Computed values

- L10 NiPt (space group P4/mmm): DFT-r2SCAN largest atomic magnetic moment 0.97 μB, μ0M 0.57 T, magnitude of the spin polarisation P at the Fermi energy 61 %, energetic preference for ferromagnetism over the lowest-lying alternative ordering 37 meV per magnetic atom; vs experiment: Ni0.5Pt0.5 (alloy, Fm-3m): ordered moment 0.28 μB (for Ni, magnetic diffuse neutron scattering), saturation moment per atom 0.22 μB (average moment per atom)
- Ti4Cu2O (space group Fd-3m), double counting: fixed, kelvin: 600: r2SCAN+DMFT at 600 K with a fixed double counting smaller of the magnetic-ion shares of the valence and conduction band edge states in DMFT, taken as 0 when no gap exists or a wide band sets it 0.00 %
- La2NF (space group R-3m): DFT-r2SCAN average volume per atom 18.3 Å³ per atom
- LuTa7O19 (space group P-6c2): DFT-r2SCAN formation energy from the elements -3.18 eV atom⁻¹